Relaxed structures from a DFT study of Ir on Al's site in AlP (F-43m)

They can include metastable forms and reference structures, such as a clean host or a free molecule. Learned potentials proposed many of the starting structures, and made any amorphous part.

A periodic cell (Al63IrP64, charge -1, atomic moments summing to 1.7 μB), relaxed in r2SCAN:
128
Lattice="-10.9567 0 10.9567 0 10.9567 10.9567 -10.9567 10.9567 0" pbc="T T T"
Ir 0 0.001 0
P -4.108 4.109 4.108
P -6.849 6.85 4.108
P -9.588 9.587 4.103
P -12.328 12.327 4.105
Al -5.479 5.479 5.478
Al -8.223 8.223 5.474
Al -10.957 10.955 5.467
Al -13.691 13.691 5.474
P -6.849 4.109 6.849
P -9.588 6.847 6.846
P -4.108 6.85 6.848
P -12.326 9.588 6.846
P -6.846 9.589 6.846
P -15.067 12.326 6.846
P -9.588 12.326 6.846
P -12.326 15.068 6.846
Al -8.223 5.474 8.223
Al -10.959 8.215 8.216
Al -5.474 8.223 8.223
Al -13.698 10.954 8.216
Al -8.215 10.958 8.216
Al -16.439 13.691 8.222
Al -10.955 13.698 8.215
Al -13.691 16.44 8.222
P -9.586 4.104 9.587
P -12.325 6.845 9.588
P -6.847 6.847 9.588
P -15.068 9.588 9.588
P -9.587 9.587 9.587
P -4.103 9.587 9.588
P -17.808 12.327 9.586
P -12.327 12.328 9.586
P -6.845 12.326 9.589
P -15.067 15.068 9.588
P -9.587 15.069 9.588
P -12.327 17.81 9.587
Al -10.956 5.465 10.957
Al -13.697 8.215 10.955
Al -8.216 8.215 10.959
Al -16.447 10.956 10.957
Al -10.957 10.956 10.957
Al -5.466 10.955 10.957
Al -19.196 13.672 10.969
Al -13.698 13.698 10.959
Al -8.215 13.698 10.955
Al -16.435 16.435 10.965
Al -10.957 16.446 10.957
Al -13.674 19.194 10.971
P -12.327 4.104 12.327
P -15.067 6.847 12.326
P -9.588 6.845 12.326
P -17.81 9.587 12.326
P -12.327 9.587 12.327
P -6.846 9.588 12.326
P -20.567 12.301 12.304
P -15.068 12.326 12.325
P -9.586 12.328 12.327
P -4.105 12.327 12.328
P -17.808 15.062 12.323
P -12.326 15.069 12.326
P -6.846 15.069 12.326
P -15.064 17.807 12.326
P -9.587 17.81 12.326
P -12.302 20.566 12.303
Al -13.691 5.474 13.691
Al -16.44 8.223 13.691
Al -10.954 8.215 13.698
Al -19.195 10.97 13.675
Al -13.698 10.958 13.699
Al -8.216 10.954 13.698
Al -21.901 13.672 13.675
Al -16.441 13.695 13.697
Al -10.959 13.698 13.699
Al -5.474 13.691 13.691
Al -19.174 16.427 13.696
Al -13.698 16.438 13.699
Al -8.223 16.44 13.691
Al -16.432 19.171 13.698
Al -10.971 19.193 13.676
Al -13.674 21.9 13.675
P -12.325 6.847 15.067
P -15.067 9.588 15.068
P -9.587 9.588 15.068
P -17.807 12.324 15.063
P -12.325 12.326 15.068
P -6.847 12.326 15.067
P -20.547 15.062 15.062
P -15.066 15.062 15.067
P -9.588 15.069 15.068
P -17.805 17.802 15.065
P -12.326 17.807 15.064
P -15.063 20.545 15.063
Al -13.69 8.223 16.44
Al -16.435 10.967 16.436
Al -10.956 10.955 16.448
Al -19.173 13.695 16.429
Al -13.696 13.694 16.443
Al -8.223 13.692 16.44
Al -21.905 16.435 16.435
Al -16.435 16.432 16.436
Al -10.966 16.435 16.436
Al -19.173 19.171 16.439
Al -13.697 19.171 16.432
Al -16.435 21.907 16.435
P -12.326 9.587 17.811
P -15.062 12.323 17.808
P -9.586 12.327 17.809
P -17.804 15.062 17.805
P -12.322 15.062 17.809
P -20.544 17.807 17.807
P -15.064 17.802 17.806
P -17.807 20.545 17.807
Al -13.674 10.97 19.196
Al -16.427 13.694 19.174
Al -10.969 13.672 19.196
Al -19.172 16.438 19.172
Al -13.695 16.427 19.175
Al -21.899 19.194 19.196
Al -16.438 19.171 19.173
Al -19.195 21.9 19.196
P -15.062 15.062 20.548
P -17.806 17.807 20.544
P -12.302 12.301 20.568
P -20.568 20.566 20.568
Al -13.674 13.672 21.901
Al -16.434 16.435 21.905
Al -19.195 19.193 21.9

A periodic cell (Al63IrP64, charge +1, atomic moments summing to 0.6 μB), relaxed in r2SCAN:
128
Lattice="-10.9567 0 10.9567 0 10.9567 10.9567 -10.9567 10.9567 0" pbc="T T T"
Al -5.48 5.48 0.01
Al -8.214 8.236 0.04
Al -2.736 0.045 2.739
Al -5.484 2.744 2.742
Al -8.212 5.477 2.745
Al -2.733 5.461 2.736
Al -10.918 8.235 2.746
Al -5.462 8.201 2.748
Al -10.971 13.676 2.747
Al -8.169 10.922 2.79
P -4.106 4.103 4.109
P -6.843 6.843 4.114
P -9.574 9.587 4.136
P -12.319 12.323 4.13
Al -5.478 0.022 5.479
Al -8.215 2.745 5.471
Al -10.948 5.481 5.476
Al -5.476 5.47 5.481
Al -0.008 5.479 5.481
Al -13.69 8.222 5.483
Al -8.209 8.201 5.496
Al -2.744 8.203 5.466
Al -5.478 10.943 5.479
Al -10.949 10.953 5.503
Al -13.697 13.702 5.489
Al -8.212 13.695 5.488
P -4.109 6.844 6.847
P -6.848 4.103 6.851
P -9.586 6.84 6.86
P -12.324 9.583 6.856
P -6.85 9.584 6.855
P -15.058 12.325 6.856
P -9.582 12.333 6.855
P -12.323 15.066 6.855
Al -8.22 0.045 8.22
Al -13.695 5.48 8.218
Al -8.221 5.461 8.223
Al -2.74 5.478 8.216
Al -16.43 8.222 8.224
Al -10.953 8.213 8.226
Al -5.489 8.203 8.213
Al -0.036 8.24 8.217
Al -2.786 10.929 8.169
Al -13.688 10.955 8.226
Al -8.22 10.954 8.223
Al -16.426 13.701 8.216
Al -10.954 13.698 8.226
Al -5.486 13.697 8.213
P -9.597 4.086 9.596
P -12.325 6.841 9.589
P -6.857 6.841 9.589
P -15.058 9.583 9.59
P -9.588 9.586 9.59
P -4.129 9.592 9.577
P -17.785 12.322 9.594
P -12.323 12.33 9.59
P -6.854 12.334 9.584
P -15.058 15.065 9.589
P -9.585 15.076 9.587
P -12.323 17.809 9.589
Al -5.475 5.479 10.947
Al -2.737 8.241 10.919
Al -19.169 13.675 10.942
Ir -10.962 0.066 10.952
Al -10.956 5.474 10.957
Al -13.688 8.213 10.96
Al -8.224 8.214 10.956
Al -16.412 10.953 10.965
Al -10.956 10.958 10.957
Al -5.499 10.955 10.951
Al -13.688 13.698 10.96
Al -8.223 13.699 10.957
Al -2.747 13.681 10.967
Al -10.954 16.435 10.96
P -12.316 4.086 12.317
P -15.054 6.84 12.328
P -9.587 6.84 12.326
P -17.779 9.588 12.339
P -12.323 9.586 12.325
P -6.854 9.584 12.325
P -20.534 12.225 12.339
P -15.058 12.333 12.331
P -9.588 12.33 12.325
P -4.124 12.324 12.319
P -17.81 15.055 12.331
P -12.326 15.076 12.329
P -6.852 15.066 12.327
P -15.052 17.826 12.322
P -9.585 17.807 12.33
P -12.253 20.614 12.268
Al -8.218 5.479 13.695
Al -10.957 8.214 13.689
Al -5.482 8.223 13.691
Al -13.691 10.954 13.693
Al -8.223 10.956 13.689
Al -16.426 13.696 13.702
Al -10.956 13.699 13.69
Al -13.69 16.445 13.693
P -12.324 6.841 15.056
P -15.059 9.584 15.062
P -9.588 9.584 15.058
P -17.789 12.335 15.081
P -12.33 12.334 15.059
P -6.854 12.327 15.058
P -20.539 15.055 15.061
P -15.063 15.081 15.064
P -9.587 15.066 15.061
P -17.806 17.811 15.064
P -12.322 17.825 15.055
P -15.054 20.547 15.055
Al -8.222 8.223 16.431
Al -10.962 10.955 16.413
Al -13.7 13.697 16.427
Al -16.435 16.445 16.435
P -12.336 9.592 17.782
P -15.082 12.336 17.788
P -9.595 12.324 17.787
P -17.806 15.081 17.807
P -12.331 15.061 17.806
P -20.547 17.826 17.818
P -15.064 17.81 17.806
P -17.815 20.547 17.817
Al -10.947 13.683 19.163
Al -19.177 16.446 19.18
P -12.342 12.246 20.525
P -15.063 15.06 20.54
P -17.816 17.825 20.549
P -20.605 20.614 20.615

A periodic cell (Al26IrP27, charge +2), relaxed in HSE06 with forces of up to 0.12 eV/Å left:
54
Lattice="-8.2175 0 8.2175 0 8.2175 8.2175 -8.2175 8.2175 0" pbc="T T T"
Al -2.755 2.741 0.058
Al -5.46 5.444 0.051
Al -0.069 2.743 2.735
Al -2.756 5.476 2.737
Al -5.475 8.178 2.743
Al -2.772 0.063 2.752
Al -8.174 5.447 2.757
P -4.116 4.109 4.102
P -6.859 6.853 4.107
P -9.591 9.582 4.118
Al -5.466 0.062 5.446
Al -0.063 5.451 5.446
Al -8.169 2.739 5.466
Al -2.752 2.739 5.467
Al -10.95 5.471 5.483
Al -5.482 5.475 5.462
Al -8.225 8.208 5.487
Al -2.755 8.178 5.463
Al -5.494 10.933 5.478
P -6.862 4.127 6.838
P -9.595 6.844 6.84
P -4.128 6.853 6.836
P -12.317 9.579 6.845
P -6.859 9.581 6.84
P -9.592 12.311 6.841
Al -5.48 2.746 8.143
Al -2.776 5.449 8.148
Al -8.225 5.49 8.211
Al -10.947 8.209 8.212
Al -5.505 8.206 8.206
Al -8.228 10.932 8.207
Ir -8.225 16.378 8.212
P -15.147 9.518 9.499
P -9.561 15.103 9.539
P -9.595 4.127 9.578
P -6.857 6.845 9.58
P -12.328 6.854 9.578
P -9.593 9.582 9.579
P -4.142 9.58 9.574
P -12.34 12.31 9.587
P -6.864 12.307 9.576
Al -5.502 5.473 10.936
Al -8.23 8.207 10.934
Al -10.958 10.932 10.944
Al -5.483 10.961 10.954
P -9.598 6.851 12.311
P -12.334 9.588 12.321
P -6.863 9.583 12.297
P -15.069 12.309 12.314
P -9.601 12.307 12.323
P -12.334 15.045 12.318
P -9.519 9.516 15.141
P -12.328 12.308 15.051
P -15.109 15.104 15.1

A periodic cell (Al26IrP27, charge +1, net moment 1 μB), relaxed in HSE06:
54
Lattice="-8.2175 0 8.2175 0 8.2175 8.2175 -8.2175 8.2175 0" pbc="T T T"
Al -5.481 5.482 0.026
Al -2.748 0.047 2.728
Al -0.023 2.711 2.734
Al -2.74 5.446 2.726
Al -8.194 5.48 2.742
Al -5.442 8.17 2.778
P -4.115 4.098 4.104
P -6.85 6.839 4.121
P -9.588 9.579 4.118
Al -2.787 8.178 5.429
Al -5.491 0.047 5.47
Al -2.743 2.738 5.475
Al -5.493 5.446 5.478
Al -0.043 5.488 5.466
Al -8.221 8.203 5.487
Al -5.494 10.949 5.477
P -6.866 4.078 6.846
P -9.593 6.835 6.845
P -4.137 6.843 6.831
P -12.318 9.581 6.847
P -6.86 9.588 6.843
P -9.593 12.33 6.843
Ir -8.231 0.053 8.206
Al -5.488 2.709 8.194
Al -8.227 5.458 8.209
Al -2.751 5.49 8.173
Al -10.951 8.203 8.215
Al -5.503 8.204 8.205
Al -2.752 10.931 8.219
Al -8.225 10.953 8.21
P -9.52 15.129 9.519
P -9.589 4.079 9.571
P -12.315 6.838 9.587
P -6.863 6.834 9.573
P -15.068 9.462 9.591
P -9.593 9.588 9.575
P -4.137 9.584 9.569
P -12.333 12.324 9.577
P -6.859 12.328 9.579
Al -5.494 5.474 10.942
Al -8.231 8.204 10.932
Al -10.96 10.948 10.943
Al -5.489 10.957 10.948
P -9.604 6.842 12.298
P -12.336 9.605 12.319
P -6.867 9.583 12.3
P -15.075 12.325 12.32
P -9.6 12.326 12.314
P -12.335 15.066 12.318
Al -8.219 10.934 13.68
Al -10.96 13.691 13.694
P -9.608 9.489 15.04
P -12.338 12.325 15.057
P -15.139 15.13 15.131

A periodic cell (Al26IrP27), relaxed in HSE06:
54
Lattice="-8.2175 0 8.2175 0 8.2175 8.2175 -8.2175 8.2175 0" pbc="T T T"
Al -2.714 0.038 2.719
Al -2.712 5.412 2.718
Al -8.197 5.534 2.724
Al -5.399 8.167 2.823
Al -8.181 10.904 2.75
P -4.106 4.092 4.111
P -9.575 9.586 4.132
P -6.825 6.829 4.152
Al -2.816 8.178 5.397
Al -5.502 0.038 5.5
Al -5.496 5.412 5.509
Al -10.958 5.485 5.478
Al -8.206 8.205 5.496
Al -10.947 10.96 5.49
Al -5.485 10.972 5.487
P -4.139 6.837 6.83
P -9.584 12.35 6.849
P -6.869 4.032 6.868
P -9.578 6.835 6.859
P -12.307 9.585 6.86
P -6.851 9.6 6.854
Ir -8.228 0.207 8.209
Al -8.216 5.438 8.218
Al -13.718 5.536 8.239
Al -2.711 5.539 8.199
Al -10.942 8.205 8.229
Al -5.49 8.208 8.21
Al -2.751 10.914 8.176
Al -8.215 10.977 8.22
Al -13.691 10.902 8.254
P -9.468 15.189 9.488
P -9.565 4.032 9.567
P -12.288 6.831 9.61
P -6.856 6.836 9.577
P -9.582 9.6 9.583
P -4.123 9.588 9.575
P -6.846 12.349 9.591
P -12.312 12.354 9.581
P -14.992 9.421 9.671
Al -8.225 8.208 10.942
Al -10.949 10.972 10.949
Al -5.483 10.959 10.949
Al -5.477 5.484 10.957
P -9.605 6.836 12.29
P -12.329 9.632 12.323
P -6.86 9.589 12.307
P -15.07 12.355 12.342
P -9.587 12.361 12.306
P -12.327 15.088 12.326
Al -8.235 5.539 13.718
Al -8.259 10.917 13.677
P -9.676 9.465 14.965
P -12.346 12.36 15.069
P -15.171 15.191 15.179

A periodic cell (Al26IrP27, charge -1, net moment 3 μB), relaxed in HSE06:
54
Lattice="-8.2175 0 8.2175 0 8.2175 8.2175 -8.2175 8.2175 0" pbc="T T T"
P -4.109 4.114 4.109
P -6.848 6.854 4.103
P -9.588 9.593 4.103
Al -5.482 5.485 5.482
Al -8.218 8.218 5.472
Al -10.953 10.956 5.481
P -6.847 4.105 6.846
P -9.588 6.848 6.847
P -4.103 6.854 6.847
P -12.332 9.594 6.847
P -6.845 9.593 6.845
P -9.587 12.336 6.848
Al -8.217 5.469 8.218
Al -10.963 8.219 8.217
Al -5.471 8.219 8.219
Al -13.718 10.935 8.237
Al -8.217 10.963 8.218
Al -10.94 13.714 8.233
Ir -8.216 16.427 8.219
P -9.588 4.106 9.589
P -6.847 6.849 9.588
P -12.331 6.854 9.587
P -15.092 9.557 9.562
P -9.59 9.593 9.59
P -4.102 9.593 9.588
P -12.328 12.327 9.579
P -6.848 12.336 9.588
P -9.561 15.086 9.565
Al -13.714 8.242 10.938
Al -16.415 10.935 10.935
Al -8.233 13.712 10.942
Al -10.937 16.421 10.939
Al -10.952 5.484 10.954
Al -8.216 8.219 10.964
Al -10.964 10.961 10.967
Al -5.481 10.956 10.954
Al -13.692 13.687 10.961
P -9.587 6.854 12.332
P -12.326 9.581 12.327
P -6.847 9.594 12.333
P -15.073 12.328 12.324
P -9.579 12.327 12.33
P -12.326 15.073 12.326
Al -10.935 8.243 13.717
Al -8.238 10.934 13.719
Al -13.686 10.961 13.688
Al -16.419 13.713 13.713
Al -10.96 13.686 13.693
Al -13.714 16.421 13.715
P -9.558 9.556 15.094
P -12.323 12.327 15.075
P -15.089 15.086 15.091
Al -10.932 10.934 16.415
Al -13.711 13.713 16.42

A periodic cell (Al26IrP27, charge -2, net moment 2 μB), relaxed in HSE06:
54
Lattice="-8.2175 0 8.2175 0 8.2175 8.2175 -8.2175 8.2175 0" pbc="T T T"
Al -5.464 8.22 2.756
P -4.107 4.099 4.11
P -6.845 6.836 4.116
P -9.586 9.585 4.103
Al -5.491 5.458 5.497
Al -8.214 8.212 5.473
Al -10.945 10.949 5.491
P -4.111 6.838 6.849
P -12.335 9.586 6.848
P -6.845 9.597 6.848
P -9.587 12.352 6.849
P -6.851 4.064 6.853
P -9.585 6.838 6.851
Ir -8.232 0.184 8.205
Al -8.216 5.441 8.218
Al -10.964 8.212 8.22
Al -5.47 8.213 8.218
Al -8.215 10.98 8.22
Al -13.724 10.899 8.275
Al -10.906 13.755 8.261
P -9.488 15.154 9.507
P -9.581 4.065 9.584
P -12.321 6.836 9.59
P -6.85 6.837 9.585
P -15.026 9.502 9.634
P -9.589 9.597 9.588
P -4.099 9.586 9.588
P -12.321 12.34 9.569
P -6.845 12.353 9.589
Al -10.939 5.457 10.942
Al -16.379 10.9 10.934
Al -5.487 10.949 10.947
Al -8.256 13.749 10.917
Al -10.908 16.395 10.912
Al -8.218 8.214 10.963
Al -10.967 10.973 10.969
Al -13.685 13.682 10.967
P -9.585 6.838 12.321
P -12.327 9.593 12.326
P -6.846 9.585 12.334
P -15.081 12.341 12.331
P -9.574 12.342 12.32
P -12.327 15.084 12.326
Al -10.971 8.222 13.679
Al -8.27 10.908 13.713
Al -13.684 10.973 13.687
Al -10.967 13.682 13.687
Al -16.392 13.753 13.743
Al -13.742 16.395 13.743
P -9.643 9.534 15.001
P -12.332 12.341 15.082
P -15.153 15.154 15.159
Al -10.933 10.906 16.381
Al -13.739 13.752 16.395

A periodic cell (Al26IrP27, charge -4), relaxed in HSE06 with forces of up to 0.12 eV/Å left:
54
Lattice="-8.2175 0 8.2175 0 8.2175 8.2175 -8.2175 8.2175 0" pbc="T T T"
P -4.115 4.107 4.104
P -6.857 6.837 4.082
P -9.6 9.582 4.085
Al -8.223 8.206 5.449
Al -5.507 5.474 5.49
Al -10.954 10.941 5.484
P -6.86 4.07 6.84
P -9.6 6.834 6.836
P -4.095 6.834 6.837
P -12.356 9.58 6.835
P -6.848 9.593 6.831
P -9.599 12.35 6.836
Ir -8.229 0.057 8.209
Al -8.227 5.441 8.21
Al -10.988 8.207 8.212
Al -5.461 8.207 8.203
Al -8.229 10.976 8.208
Al -13.764 10.88 8.284
Al -10.91 13.741 8.28
P -9.517 15.112 9.513
P -9.595 4.069 9.577
P -12.354 6.837 9.577
P -6.858 6.843 9.577
P -15.102 9.509 9.555
P -9.605 9.592 9.588
P -4.101 9.58 9.585
P -12.348 12.329 9.562
P -6.855 12.344 9.579
Al -10.946 5.474 10.928
Al -13.745 8.275 10.908
Al -16.371 10.879 10.892
Al -5.496 10.944 10.938
Al -8.292 13.738 10.897
Al -10.902 16.363 10.889
Al -8.234 8.205 10.974
Al -10.99 10.97 10.976
Al -13.695 13.673 10.962
P -9.601 6.835 12.341
P -12.336 9.566 12.318
P -6.852 9.581 12.33
P -15.091 12.327 12.307
P -9.578 12.325 12.327
P -12.34 15.08 12.314
Al -10.922 8.283 13.733
Al -8.302 10.876 13.743
Al -13.677 10.97 13.664
Al -16.375 13.743 13.741
Al -10.982 13.667 13.67
Al -13.77 16.362 13.747
P -9.563 9.514 15.086
P -12.325 12.325 15.078
P -15.147 15.113 15.134
Al -10.907 10.876 16.351
Al -13.759 13.738 16.359

A periodic cell (Al26IrP27, charge -3, net moment 1 μB), relaxed in HSE06:
54
Lattice="-8.2175 0 8.2175 0 8.2175 8.2175 -8.2175 8.2175 0" pbc="T T T"
P -4.107 4.103 4.105
P -6.843 6.837 4.088
P -9.577 9.591 4.082
Al -5.481 5.482 5.489
Al -8.209 8.212 5.451
Al -10.952 10.93 5.48
P -6.843 4.095 6.845
P -4.079 6.84 6.847
P -9.586 6.852 6.844
P -12.355 9.587 6.849
P -6.837 9.589 6.839
P -9.59 12.326 6.837
Ir -8.215 0.094 8.211
Al -8.213 5.459 8.215
Al -10.98 8.212 8.219
Al -5.446 8.214 8.211
Al -8.212 10.969 8.215
Al -13.748 10.916 8.286
Al -10.896 13.726 8.265
P -9.474 15.093 9.49
P -9.583 4.094 9.586
P -12.346 6.838 9.583
P -6.841 6.853 9.584
P -15.072 9.54 9.587
P -9.589 9.589 9.588
P -4.069 9.586 9.578
P -12.327 12.335 9.573
P -6.837 12.328 9.593
Al -10.944 5.481 10.943
Al -13.725 8.261 10.925
Al -16.362 10.92 10.906
Al -5.474 10.928 10.947
Al -8.261 13.724 10.907
Al -10.872 16.372 10.883
Al -8.216 8.213 10.978
Al -10.972 10.967 10.975
Al -13.678 13.685 10.967
P -9.582 6.838 12.34
P -12.321 9.572 12.324
P -6.848 9.59 12.348
P -15.068 12.337 12.318
P -9.574 12.334 12.327
P -12.322 15.099 12.323
Al -10.915 8.263 13.724
Al -8.282 10.92 13.743
Al -13.669 10.969 13.674
Al -16.384 13.724 13.741
Al -10.965 13.682 13.68
Al -13.77 16.372 13.765
P -9.572 9.545 15.063
P -12.318 12.335 15.075
P -15.167 15.09 15.16
Al -10.894 10.918 16.36
Al -13.747 13.726 16.382

A periodic cell (Al26IrP27, net moment 2 μB), relaxed in HSE06 with forces of up to 0.12 eV/Å left:
54
Lattice="-8.2175 0 8.2175 0 8.2175 8.2175 -8.2175 8.2175 0" pbc="T T T"
Al -5.486 5.468 0.022
Al -2.692 0.005 2.695
Al -8.193 5.464 2.74
Al -2.744 5.482 2.742
P -4.109 4.103 4.108
P -6.844 6.853 4.107
P -9.579 9.59 4.098
Al -5.525 0.005 5.523
Al -8.222 2.747 5.492
Al -10.958 5.486 5.479
Al -5.473 5.482 5.476
Al -0.026 5.464 5.478
Al -8.215 8.217 5.475
Al -10.964 10.938 5.473
P -6.848 4.124 6.847
P -9.589 6.858 6.848
P -4.102 6.854 6.844
P -6.84 9.586 6.843
P -9.592 12.302 6.844
P -12.342 9.59 6.856
Ir -8.213 0.027 8.221
Al -10.936 2.743 8.212
Al -5.497 2.745 8.222
Al -8.217 5.487 8.218
Al -2.73 5.47 8.194
Al -10.964 8.217 8.22
Al -5.469 8.217 8.217
Al -8.217 10.94 8.218
P -9.489 15.052 9.502
P -9.588 4.124 9.588
P -12.333 6.853 9.59
P -6.845 6.858 9.588
P -15.085 9.569 9.581
P -9.594 9.587 9.592
P -4.093 9.591 9.579
P -12.326 12.336 9.589
P -6.844 12.303 9.591
Al -8.216 2.75 10.947
Al -5.475 5.488 10.957
Al -13.701 8.229 10.955
Al -8.219 8.217 10.961
Al -5.472 10.938 10.962
Al -10.961 10.957 10.963
P -9.591 6.854 12.328
P -12.325 9.591 12.328
P -6.856 9.59 12.338
P -15.059 12.337 12.325
P -9.591 12.336 12.328
P -12.325 15.096 12.327
Al -10.946 8.23 13.702
Al -13.689 10.958 13.692
P -9.563 9.566 15.078
P -12.324 12.335 15.065
P -15.163 15.05 15.15

A periodic cell (Al26IrP27, charge -2), relaxed in HSE06:
54
Lattice="-8.2175 0 8.2175 0 8.2175 8.2175 -8.2175 8.2175 0" pbc="T T T"
P -4.109 4.099 4.109
P -6.845 6.838 4.105
P -9.569 9.594 4.085
Al -5.471 5.485 5.492
Al -8.21 8.215 5.465
Al -10.974 10.91 5.476
Al -8.212 13.691 5.502
P -6.847 4.115 6.848
P -9.596 6.86 6.848
P -6.832 9.589 6.843
P -9.603 12.291 6.832
P -4.071 6.842 6.851
P -12.379 9.587 6.867
Ir -8.217 0.102 8.22
Al -8.216 5.48 8.218
Al -10.99 8.213 8.224
Al -5.443 8.214 8.212
Al -8.217 10.951 8.218
Al -10.889 13.71 8.241
Al -5.546 13.711 8.192
Al -13.756 10.946 8.286
P -9.41 15.06 9.473
P -9.586 4.116 9.588
P -12.364 6.841 9.584
P -6.838 6.861 9.588
P -15.078 9.562 9.622
P -9.601 9.588 9.592
P -4.057 9.589 9.568
P -12.322 12.347 9.579
P -6.832 12.293 9.601
Al -10.963 5.486 10.944
Al -13.728 8.252 10.947
Al -16.378 10.96 10.928
Al -8.222 13.691 10.933
Al -10.852 16.395 10.874
Al -8.223 8.216 10.972
Al -5.462 10.911 10.959
Al -10.975 10.968 10.975
Al -13.674 13.704 10.968
P -9.59 6.838 12.33
P -12.325 9.578 12.328
P -9.594 12.348 12.326
P -15.057 12.35 12.325
P -12.323 15.124 12.328
P -6.866 9.595 12.351
Al -10.92 8.254 13.708
Al -13.674 10.969 13.68
Al -8.276 10.96 13.728
Al -10.975 13.699 13.688
Al -13.8 16.394 13.778
P -9.572 9.563 15.038
P -12.331 12.346 15.077
P -15.243 15.06 15.18
Al -10.894 10.948 16.367

A periodic cell (Al26IrP27, charge -2), relaxed in HSE06 with forces of up to 0.12 eV/Å left:
54
Lattice="-8.2175 0 8.2175 0 8.2175 8.2175 -8.2175 8.2175 0" pbc="T T T"
Al -2.735 5.464 2.727
Al -5.478 8.229 2.751
P -4.11 4.093 4.108
P -6.842 6.836 4.115
P -9.582 9.584 4.101
Al -5.48 5.464 5.494
Al -8.21 8.213 5.471
Al -10.955 10.936 5.483
P -4.096 6.838 6.846
P -9.594 6.853 6.849
P -12.349 9.588 6.85
P -6.833 9.589 6.844
P -9.591 12.322 6.844
P -6.852 4.09 6.855
Ir -8.226 0.158 8.215
Al -8.217 5.468 8.217
Al -10.983 8.213 8.221
Al -5.452 8.213 8.215
Al -8.217 10.955 8.218
Al -13.729 10.921 8.273
Al -10.904 13.733 8.252
P -9.477 15.122 9.504
P -9.581 4.091 9.582
P -12.337 6.837 9.59
P -6.842 6.852 9.586
P -15.033 9.534 9.638
P -9.601 9.589 9.591
P -4.084 9.588 9.583
P -12.32 12.342 9.577
P -6.843 12.321 9.591
Al -16.386 10.926 10.938
Al -8.241 13.727 10.922
Al -10.896 16.397 10.906
Al -8.223 8.214 10.965
Al -5.479 10.933 10.951
Al -10.97 10.97 10.973
Al -13.681 13.692 10.966
P -9.59 6.837 12.321
P -12.326 9.59 12.327
P -6.853 9.584 12.335
P -15.071 12.347 12.33
P -9.581 12.346 12.322
P -12.326 15.087 12.327
Al -10.955 8.233 13.686
Al -8.265 10.93 13.714
Al -13.679 10.971 13.683
Al -16.408 13.73 13.735
Al -10.969 13.689 13.689
Al -13.755 16.397 13.748
P -9.623 9.55 15.01
P -12.332 12.343 15.077
P -15.169 15.125 15.158
Al -10.923 10.925 16.38
Al -13.746 13.732 16.403

A periodic cell (Al26IrP27, charge -1, net moment 1 μB), relaxed in HSE06:
54
Lattice="-8.2175 0 8.2175 0 8.2175 8.2175 -8.2175 8.2175 0" pbc="T T T"
Al -8.204 5.496 2.718
Al -2.726 5.453 2.726
Al -10.881 8.204 2.677
Al -5.455 8.211 2.765
P -4.101 4.086 4.108
P -6.83 6.832 4.122
P -9.568 9.585 4.099
Al -5.472 5.452 5.493
Al -8.204 8.207 5.474
Al -10.95 10.931 5.483
P -9.582 6.844 6.848
P -4.099 6.839 6.843
P -6.832 9.589 6.841
P -9.585 12.318 6.843
P -6.847 4.08 6.852
P -12.34 9.584 6.86
Ir -8.247 0.163 8.185
Al -8.211 5.458 8.216
Al -10.962 8.207 8.222
Al -5.461 8.209 8.212
Al -8.209 10.954 8.216
Al -10.9 13.732 8.223
Al -5.511 13.723 8.213
Al -13.725 10.918 8.267
P -9.421 15.115 9.478
P -9.574 4.08 9.581
P -12.321 6.835 9.593
P -6.84 6.843 9.583
P -15.04 9.487 9.632
P -9.589 9.59 9.587
P -4.081 9.585 9.572
P -12.312 12.344 9.57
P -6.834 12.315 9.592
Al -16.383 10.926 10.936
Al -8.216 8.21 10.956
Al -5.469 10.928 10.952
Al -10.959 10.969 10.961
Al -13.676 13.696 10.96
P -9.584 6.833 12.313
P -12.324 9.599 12.32
P -6.853 9.584 12.333
P -15.063 12.347 12.327
P -9.582 12.351 12.314
P -12.321 15.107 12.323
Al -10.972 8.211 13.658
Al -8.255 10.943 13.697
Al -13.681 10.97 13.686
Al -16.426 13.72 13.723
Al -10.962 13.699 13.687
Al -13.759 16.42 13.757
P -9.647 9.553 14.977
P -12.332 12.351 15.07
P -15.197 15.111 15.196
Al -10.931 10.939 16.384

A periodic cell (Al26IrP27, charge +2), relaxed in DD-RSH-CAM with forces of up to 0.15 eV/Å left:
54
Lattice="-8.2175 0 8.2175 0 8.2175 8.2175 -8.2175 8.2175 0" pbc="T T T"
Al -2.753 2.739 0.058
Al -5.461 5.446 0.051
Al -0.069 2.74 2.732
Al -2.756 5.476 2.737
Al -5.478 8.179 2.74
Al -2.771 0.064 2.751
Al -8.174 5.449 2.756
P -4.116 4.109 4.102
P -6.858 6.853 4.107
P -9.59 9.583 4.118
Al -5.467 0.064 5.447
Al -0.064 5.453 5.447
Al -8.169 2.736 5.469
Al -2.752 2.739 5.467
Al -10.95 5.47 5.484
Al -5.482 5.475 5.461
Al -8.225 8.208 5.487
Al -2.752 8.179 5.466
Al -5.493 10.932 5.478
P -6.862 4.127 6.838
P -9.595 6.844 6.84
P -4.128 6.854 6.835
P -12.317 9.58 6.846
P -6.859 9.582 6.84
P -9.592 12.311 6.841
Al -5.483 2.744 8.143
Al -2.775 5.451 8.147
Al -8.225 5.49 8.211
Al -10.947 8.208 8.213
Al -5.505 8.206 8.206
Al -8.228 10.932 8.207
Ir -8.225 16.374 8.212
P -15.152 9.515 9.494
P -9.56 15.105 9.537
P -9.595 4.128 9.578
P -6.857 6.846 9.58
P -12.327 6.854 9.578
P -9.593 9.582 9.579
P -4.142 9.581 9.574
P -12.34 12.309 9.586
P -6.864 12.307 9.576
Al -5.502 5.473 10.936
Al -8.23 8.206 10.934
Al -10.958 10.931 10.945
Al -5.483 10.961 10.954
P -9.599 6.852 12.311
P -12.334 9.587 12.321
P -6.863 9.584 12.296
P -15.07 12.309 12.314
P -9.6 12.307 12.324
P -12.334 15.045 12.318
P -9.514 9.512 15.146
P -12.328 12.308 15.052
P -15.11 15.106 15.101
